Computed values

Q: What does DFT-PBEsol give for WMo [Cmmm] (uniaxial strain ε = +1.5% along [001])?
A: The cell volume per atom is 15.6 Å^3/atom.

Q: What does DFT-r2SCAN give for CsCl-type NiSi?
A: The cell volume per atom is 11.0 Å^3/atom.
Experiment gives NiSi (Pnma) a volume of 12.09 Å³/atom (diffraction).

Q: What does DFT-PBE give for LuTaO4 [P-4m2]?
A: The cell volume per atom is 11.5 Å^3/atom.
Experiment gives LuTaO4 (P2/c) a volume of 11.92 Å³/atom (diffraction).

Q: What does PET-MAD-S 1.6 (machine-learned potential) give for KH3F4 [R-3c] (uniaxial strain ε = +1.5% along [1-100]) (remark: doubtful: it relaxed to a cell whose proportions differ from the given one's by over 8%)?
A: The cell volume per atom is 11.5 Å^3/atom.
Experiment gives unstrained KH3F4 (R-3c) a volume of 11.86 Å³/atom (diffraction).

Task: estimate the PET-OMat-S (machine-learned potential) result for 24R-ZnS.
Answer: cell volume per atom 20.2 Å^3/atom
As measured, ZnS (10-layer polytype, P63mc) has a volume of 19.76 Å³/atom (diffraction).

Q: What does DFT (LDA) give for Ca2HgSb [Fm-3m] (+1% biaxial strain in the (111) plane)?
A: The cell volume per atom is 25.6 Å^3/atom.

Q: What does DFT-PBE give for HfTa2C3 [P-3m1] (uniaxial strain ε = -0.5% along [1-100])?
A: The cell volume per atom is 11.4 Å^3/atom.

Q: What does DFT-r2SCAN give for Sr4CuCoN4 [C2/m] (+1% biaxial strain in the (001) plane)?
A: The cell volume per atom is 18.5 Å^3/atom.